## V2MoSeTe5 (Cm)
rVV10 results
total magnetic moment per atom: 0.16 μB/atom

## Ti2ScN (R3m), on the lattice of Ti2InN
HSE06 hybrid DFT results
electronic density of states near the Fermi level (within about 0.2 eV): 0.523 states/eV per atom
mean carrier speed at the Fermi energy: 3.256 10⁵ m/s

## C₁₈H₁₂N₆NiS₄ (#2), P = 1 GPa
rVV10 results
lowest zone-centre optic mode frequency (negative when imaginary): 49.26 cm⁻¹

## ZnSiP₂ (#39), at the lattice parameters of ZnGeP₂
GW (G0W0@PBEsol) results
calculated E_gap: 0.88 eV
experimental value: ZnSiP2 (chalcopyrite, I-42d): band gap = 2.1 eV (earlier experiments on single crystals)